First-principles data

When ScNbOS2 [R-3m] is calculated with r2SCAN, the average volume per atom is 16 A^3/atom.
We ran r2SCAN+rVV10 on EuCl2·2H2O [C2/m] and found that its average volume per atom is 16 A^3/atom.
When PbMg2I6 [R-3] is calculated with vdW-DF-cx, the average volume per atom is 37 A^3/atom.
When Ca3EuO4 [P4/mmm] is calculated with r2SCAN, the average volume per atom is 14 A^3/atom.
When BaGa2SiS6 [P1] is calculated with PBE, the average volume per atom is 24 A^3/atom.
When MnFe2O2F4 [Pbcn] is calculated with r2SCAN+U, the average volume per atom is 11 A^3/atom.
We ran r2SCAN on Mg3Au [I-4] and found that its average volume per atom is 20 A^3/atom. In the lab, Mg3Au (P-3c1) shows a volume of 19.96 Å³/atom (diffraction).
When Sr2Sc2B2O5(BO3)2 [P-1] is calculated with r2SCAN, the average volume per atom is 12 A^3/atom. Experimentally, it has a volume of 11.60 Å³/atom (diffraction).
We ran r2SCAN+rVV10 on (NO2)OsF6 [Cmmm] and found that its average volume per atom is 13 A^3/atom.
We ran r2SCAN on CuCo(CN)2 [Cc] and found that its average volume per atom is 14 A^3/atom.
We ran r2SCAN on AgCuF4 [P-1] and found that its average volume per atom is 13 A^3/atom.
When Y3B10C4 [Amm2] (spin polarisation off) is calculated with r2SCAN, the average volume per atom is 10 A^3/atom.
When NaLuF4 [P3] is calculated with HSE06, the average volume per atom is 12 A^3/atom.
When BaTa2Se4 [P-6m2] is calculated with r2SCAN+rVV10, the average volume per atom is 25 A^3/atom.
We ran r2SCAN on FeOs2O6 [P42/mnm] and found that its average volume per atom is 11 A^3/atom.
When COS [R3m] is calculated with r2SCAN, the average volume per atom is 23 A^3/atom.
We ran r2SCAN+U on CoV3O6 [P1] and found that its average volume per atom is 10 A^3/atom.
We ran r2SCAN on VF3 [R-3c] and found that its average volume per atom is 13 A^3/atom. Measurements on it find a volume of 12.95 Å³/atom (diffraction).
When beta-ZrNCl is calculated with r2SCAN+rVV10, the average volume per atom is 17 A^3/atom. In the lab, it shows a volume of 17.29 Å³/atom (diffraction).
We ran r2SCAN on GdNi3IrB [Cmm2] and found that its average volume per atom is 13 A^3/atom.
We ran r2SCAN on Rb4NaYO4 [P21212] and found that its average volume per atom is 22 A^3/atom.
When RbBiZrS4 [Pmc21] is calculated with r2SCAN+rVV10, the average volume per atom is 25 A^3/atom.
When Dy2MgGe2 [P4/mbm] is calculated with r2SCAN, the average volume per atom is 22 A^3/atom.
We ran PBE on GaCr4S8 [F-43m] and found that its average volume per atom is 18 A^3/atom.